Simulation summary

We ran DFT (r2SCAN) on monoclinic Y8As4S3 (space group C2/m, No. 12) and found that its average volume per atom is 24 A^3/atom.
Experimentally, C2H10Br2N4OS2 (P2/c) has a volume of 12.67 Å³/atom (130 K, diffraction). We ran r²SCAN+rVV10 on monoclinic C2H10Br2N4OS2 (space group P2/c, No. 13) and found that its average volume per atom is 12 A^3/atom.